Simulation summary

Compound, Symmetry, Case, observed, Theory, Result
α-MoSi2, -, (1 0 3) surface, -, DFT-PBEsol, surface energy per unit area 2.55 J m⁻²
Mo3Cr, P4/nmm, "u: 5.7, j: 0.76, double counting: fixed, bands: r2scan, kelvin: 600", -, "r2SCAN+DMFT at 600 K with U = 5.7 eV, J = 0.76 eV and a fixed double counting, paramagnetic", "paramagnetic DMFT band gap 0.0 eV; DMFT mass enhancement 1/Z 1.31; linear specific-heat coefficient γ (DMFT, per f.u.) 6.8 mJ/(mol K²); largest long-time local moment (z component, paramagnetic DMFT) 0.31 Bohr magnetons; largest DMFT instantaneous local moment m_inst along the spin quantisation axis 2.11 Bohr magnetons"
NbFe2C2, P-1, -, -, r2SCAN+rVV10, net magnetization 0.00 μB/atom
Hf4FeSi, P4/mcc, -, -, DFT-r2SCAN, ΔHf -0.38 eV/atom
Ga5C, Aem2, -, -, DFT-r2SCAN, net magnetization 0.00 μB/atom
GeS2, Ibam, spin-paired calculation, GeS2 (I-42d): volume = 22.88 Å³/atom (diffraction), r2SCAN+rVV10, atomic volume 25.7 Å^3/atom
Sr2LaSi, Pnma, -, -, DFT-r2SCAN, max. atomic moment 0.24 Bohr magnetons; μ_0M_s 0.00 T; magnitude of the spin polarization at the Fermi level 0.00 %; FM stabilisation energy against the most favourable competing order -17 meV per magnetic atom
Ag2Cu3O6, P-1, -, -, DFT-HSE06, calculated E_gap 0.75 eV
Heusler Fe2TiAl, -, -, -, DFT-r2SCAN, bulk modulus B0 194 GPa
Cs2AgSb, Cmcm, (1 0 0) surface, -, DFT-r2SCAN, valence band maximum below the vacuum level 1.72 eV
CuHg3AlO5, P1, -, -, r2SCAN+rVV10, ΔHf -1.19 eV/atom
Zr2Sn4Ta2O13, P1, -, -, DFT-HSE06, calculated Eg (direct) 2.63 eV